Calculated properties

MgHgO2 (space group R-3m), +2% uniaxial strain along [1-100], other dimensions held by hybrid DFT (HSE06) → theoretical energy gap 3.25 eV
TaAlSi (space group Fdd2) by r²SCAN+SOC → theoretical energy gap 0.00 eV
SrPdCd4 (space group P-6m2) by hybrid DFT (HSE06) → theoretical energy gap 0.00 eV
Fe3GaSi2 (space group P6/mmm) by HSE12 → theoretical energy gap 0.00 eV
PtPdAgZn (space group Pmmm) by DFT (r2SCAN) → theoretical energy gap 0.00 eV
Rb2YSbTe4 (space group P2/m) by DFT (PBEsol) → theoretical energy gap 1.24 eV
β-MoB (space group Cmcm), -1.6% (001) biaxial strain by DFT (r2SCAN) → theoretical energy gap 0.00 eV [measured: unstrained MoB (β, Cmcm): band gap 0 eV (metallic, no gap)]
HgCu (space group P-6m2) by sX-LDA → theoretical energy gap 0.00 eV
W2TiMoS8 (space group Pmm2) by rVV10 → theoretical energy gap 0.00 eV
ordered BeZn0.5Cd0.5Te2 (space group Pc) by DFT (PBEsol) → theoretical energy gap 1.91 eV
ordered WSeS0.5Te0.5 (space group Cm) by hybrid DFT (HSE06) → theoretical energy gap 1.01 eV
Li2SrSiS4 (space group I-42m) by hybrid DFT (HSE06) → theoretical energy gap 3.80 eV [measured: band gap 3.94 eV (powder, 295 K, diffuse reflectance)]
Ti2CuGe (space group P4/mmm), -0.5% (001) biaxial strain by optPBE-vdW → theoretical energy gap 0.00 eV
ordered AlAs0.8Sb0.2 (space group I-4m2) by MS1 → theoretical energy gap 1.56 eV
AgInTe2O8 (space group C2/m) by optB86b-vdW → theoretical energy gap 0.42 eV
PdNiO2 (space group R-3m), -1% biaxial strain in the (0001) plane by PBEsol+DMFT → theoretical energy gap 0.00 eV